Calculated properties

| Formula | Symmetry | Case | Method | Result | lab value |
|---|---|---|---|---|---|
| tetragonal Li₆SiWTe₈ | P4̄2m | - | PET-OMAD-S (machine-learned potential) | average volume per atom 35.0 Å³/atom | - |
| rhombohedral ordered Sn₀.₅Ge₀.₅Se | R3̄m | +0.5% (0001) biaxial strain | GGA-PBE | strain-induced change in total energy 0.349 meV per atom; half-trace of the in-plane stress tensor (compression negative) 0.437 GPa | - |
| Zr2NSe | R-3m | - | GGA-PBEsol | E_f -1.59 eV/atom | - |
| MgCdZn2S4 | Pm | - | GGA-PBE | lattice constant a 5.613 Å; b-axis length 3.967 Å; unit-cell parameter c 7.993 Å; crystallographic density Dx 3.692 g cm⁻³; avg. NN distance rNN 2.394 Å; interaxial angle β in the conventional cell 90.02 degrees | - |
| orthorhombic ScBa₂Ni₃O₇ | Pmmm | external pressure of 8 GPa | GGA-PBE | DOS within ~0.4 eV of EF 0.504 states/eV per atom; electron spin polarization in an energy window around EF -25.22 %; largest single-site spin moment (m_max) 0.503 μ_B | - |
| α-Ti | P63/mmc | - | LDA (VWN) | calculated band gap 0.00 eV | band gap 0 eV (a metal, no gap) |
| hexagonal GeTiO₄ | P6₃ | cell parameters taken from GeSiO₄ | HSE | calculated direct band gap 6.431 eV | - |
| tetragonal Tl₃GeF₇ | P4/mbm | -0.8% (001) biaxial strain | GGA-PBEsol | average electron effective mass 0.50 m_0 | - |